## Rb2PbRh3F12 [R-3m, rhombohedral]
DFT (r2SCAN) results
energy of formation: -2.2 eV per atom

## Rb2PaBr2Cl4 [I4/mmm, tetragonal]
r²SCAN+rVV10 results
energy of formation: -2.2 eV per atom

## Sr2FeGaO5 [Cmc21, orthorhombic]
r²SCAN+U results
energy of formation: -2.5 eV per atom

## La2Pd4Sb3As [P-4m2, tetragonal]
DFT (r2SCAN) results
energy of formation: -1.0 eV per atom

## BaCd2(AsO4)2 [R-3, rhombohedral]
DFT (r2SCAN) results
energy of formation: -1.8 eV per atom

## SrAuP [P63/mmc, hexagonal]
DFT (r2SCAN) results
energy of formation: -1.1 eV per atom

## LiGeTaO5 [P21/c, monoclinic]
DFT (r2SCAN) results
energy of formation: -2.5 eV per atom

## TbNi2Si2 [I4/mmm, tetragonal]
DFT (r2SCAN) results
energy of formation: -0.9 eV per atom

## Ca8In2Ge [C2/m, monoclinic]
DFT (r2SCAN) results
energy of formation: -0.4 eV per atom

## La3GaSb [P21/m, monoclinic]
r²SCAN+rVV10 results
energy of formation: -0.9 eV per atom

## TiTaSi [P-62m, hexagonal]
DFT (r2SCAN) results
energy of formation: -0.7 eV per atom

## Ba6Sn7S20 [C2/c, monoclinic]
r²SCAN+rVV10 results
energy of formation: -1.3 eV per atom

## NiPt [Cm]
DFT (r2SCAN) results
energy of formation: -0.1 eV per atom
experimental value: NiPt (P4/mmm): formation enthalpy -19 kJ/mol (298 K, calorimetry)

## TaSe2Br2 [P-1]
r²SCAN+rVV10 results
energy of formation: -0.8 eV per atom

## BaSrRhO3 [C2/m, monoclinic]
DFT (r2SCAN) results
energy of formation: -2.2 eV per atom

## C4H14Cl4N2Sn [P21/c, monoclinic]
r²SCAN+rVV10 results
energy of formation: -0.5 eV per atom

## CrB-type YCo [Cmcm]
DFT (r2SCAN) results
energy of formation: -0.1 eV per atom

## CsSnSbF6 [P3, trigonal]
DFT (r2SCAN) results
energy of formation: -2.6 eV per atom

## PbFe3(CO3)4 [C2, monoclinic]
r²SCAN+U results
energy of formation: -1.6 eV per atom

## CaAu4Bi [F-43m, cubic]
DFT (r2SCAN) results
energy of formation: -0.4 eV per atom

## MgAu11 [Cmmm, orthorhombic]
DFT (r2SCAN) results
energy of formation: -0.1 eV per atom

## KIrH2Cl8 [P-1, triclinic]
r²SCAN+rVV10 results
energy of formation: -0.9 eV per atom

## Sc4RuBi [C2/c, monoclinic]
DFT (r2SCAN) results
energy of formation: -0.5 eV per atom

## CrRh6Ir2 [C2/m, monoclinic]
DFT (r2SCAN) results
energy of formation: -0.1 eV per atom

## Ca8Mg2Cu [C2/m, monoclinic]
DFT (r2SCAN) results
energy of formation: 0.0 eV per atom

## Sc10Sb3As3 [P-62m]
DFT (r2SCAN) results
energy of formation: -1.1 eV per atom

## Na3AmV2O8 [P21/c, monoclinic]
DFT (r2SCAN) results
energy of formation: -2.6 eV per atom

## NaBiCrMoO8 [I-4, tetragonal]
DFT (r2SCAN) results
energy of formation: -1.9 eV per atom

## CsBa(CO3)F [P-6m2]
DFT (r2SCAN) results
energy of formation: -2.6 eV per atom

## Mg2Ir2B [Cmmm, orthorhombic]
DFT (r2SCAN) results
energy of formation: -0.5 eV per atom

## KTlReBr6 [P-31c]
r²SCAN+rVV10 results
energy of formation: -0.9 eV per atom

## LaPdAu [P-62m, hexagonal]
DFT (r2SCAN) results
energy of formation: -0.9 eV per atom